r²SCAN predicts that HfTe4 (space group P21/m) has a magnetic moment of 0.0 μ_B/atom. r²SCAN gives magnesium cadmium telluride (Mg₂CdTe₃) (space group Cc) (remark: no self-trapped carrier was found) a self-trapping energy of the hole polaron of 0.00 eV. r2SCAN+rVV10 gives a neutral Sb vacancy in AgSbTe (space group Pnma) (Sb-rich) an E_form of 1.2 eV. r²SCAN predicts that an epsilon-Cu₁₅Si₄(111) slab (remark: on the Cu side of (111), C next to Cu, O to Cu and Si) has an E_ads(dissociated CO₂, adjacent fragments, r2SCAN) of -0.37 eV. DD-r2SCANH with spin-orbit coupling gives wurtzite-stannite Cu₂HgSiS₄ a lowest direct band-to-band transition energy minus band gap in DD-r2SCANH of 0.00 eV. r²SCAN predicts that Cs₈K₈Pb₁₅OsCl₄₈ (space group P1) has a volume per atom of 33 A^3/atom. RPBE gives hafnium molybdenum silicide (Hf₂MoSi₂) (space group P4/mbm) an Ead of H using RPBE of -1.04 eV. Experimentally, CsI (Pm-3m) has a volume of 47.62 Å³/atom (diffraction). r²SCAN gives B2 CsI (no spin) a volume per atom of 49 A^3/atom. r²SCAN predicts that scandium gold silicide (ScAuSi) (space group P-6m2) has a magnetic moment of 0.0 μ_B/atom. RPBE gives a (10-14)-oriented surface of tantalum niobium carbide (TaNbC₂) (space group R-3m) an Ead of H using RPBE of 0.19 eV, a RPBE-calculated adsorption energy E_ads for OH of -0.63 eV and a RPBE-calculated ΔE_ads(H) − ΔE_ads(OH) of 0.82 eV. r2SCAN+U with 0 eV on Fe predicts that ferberite (FeWO4) (space group P2/c) (face: (0 1 0), u: Fe 0) has a η_OER of 0.62 V, a ΔG_O* − ΔG_OH* of 1.85 eV and an OH* binding free energy ΔG_OH of 0.30 eV. r²SCAN predicts that weberite-type Ba₂U₂O₇ (remark: the magnetic order is undecided) has a largest atomic magnetic moment of 0.89 μB, a magnetisation μ0M of 0.00 T and an energy by which FM order is favored over the best competing order of -3 meV per magnetic atom. r²SCAN gives intermetallic Zr₂TcAu (space group P4/mmm) a K0 of 160 GPa. r²SCAN gives τ-boride Ta₂Co₂₁B₆ a lowest E_f (antisite pair) of 0.82 eV. r²SCAN gives a (10-11)-oriented surface of zinc scandium nitride (ZnSc₃N₂) (space group P6₃/mmc) a surface energy σ of 1.4 J/m². HSE06 gives In₂SeS₂ (space group I4₁md) a volume per atom of 32 A^3/atom.